Simulation summary

According to r2SCAN+D3(BJ), AsOF (Pna21) (+1% uniaxial strain along [001]) (remark: without LO-TO splitting) has a maximum zone-center phonon frequency (no LO-TO splitting) of 805 cm^-1.
According to GGA-PBEsol, titanium diarsenide (P6$_{4}$22, hexagonal) (remark: without LO-TO splitting) has a maximum zone-center phonon frequency (no LO-TO splitting) of 253 cm^-1.
At the HSE level, manganese iron silicide (Mn$_{2}$FeSi) (F$\bar{4}$3m, cubic) (remark: not the ground state; doubtful; without LO-TO splitting) shows a maximum zone-center phonon frequency (no LO-TO splitting) of 268 cm^-1.
At the r²SCAN level, iron manganese germanide (FeMn$_{4}$Ge$_{3}$) (P4/mmm, tetragonal) (remark: doubtful; without LO-TO splitting) shows a maximum zone-center phonon frequency (no LO-TO splitting) of 241 cm^-1.
In experiments on CrN (Fm-3m), the highest zone-centre phonon is 403 cm⁻¹ (film, 300 K, far-infrared ellipsometry). At the GGA-PBEsol level, CrN (P63mc) (on the lattice of MoN) (remark: doubtful; without LO-TO splitting) shows a maximum zone-center phonon frequency (no LO-TO splitting) of 585 cm^-1.
According to r²SCAN, cesium sodium tungsten fluoride (Cs$_{2}$NaWF$_{6}$) (Fm$\bar{3}$m, cubic) (remark: without LO-TO splitting) has a maximum zone-center phonon frequency (no LO-TO splitting) of 518 cm^-1.
According to r²SCAN, Al3 As1 N1 P1 (P3m1, trigonal) (remark: without LO-TO splitting) has a maximum zone-center phonon frequency (no LO-TO splitting) of 694 cm^-1.
According to GGA-PBEsol, ordered Rb$_{0.5}$K$_{0.5}$AgSe (P$\bar{3}$m1, trigonal) (remark: without LO-TO splitting) has a maximum zone-center phonon frequency (no LO-TO splitting) of 156 cm^-1.
At the HISS level, Hf$_{2}$WAl$_{3}$ intermetallic (R$\bar{3}$m, rhombohedral) ([0001] axis strained uniaxially by +3%) (remark: without LO-TO splitting) shows a maximum zone-center phonon frequency (no LO-TO splitting) of 503 cm^-1.
At the HSE level, ordered Cs$_{0.5}$Rb$_{0.5}$Li$_{2}$As$_{0.5}$P$_{0.5}$ (Pmm2, orthorhombic) (remark: without LO-TO splitting) shows a maximum zone-center phonon frequency (no LO-TO splitting) of 462 cm^-1.
According to r2SCAN+rVV10, SnBr2 (C2/m) (at 2 GPa) (remark: without LO-TO splitting) has a maximum zone-center phonon frequency (no LO-TO splitting) of 169 cm^-1.
According to GGA-PBEsol, IrPt$_{2}$Al$_{2}$ intermetallic (P$\bar{3}$m1, trigonal) (at 5 GPa) (remark: without LO-TO splitting) has a maximum zone-center phonon frequency (no LO-TO splitting) of 378 cm^-1.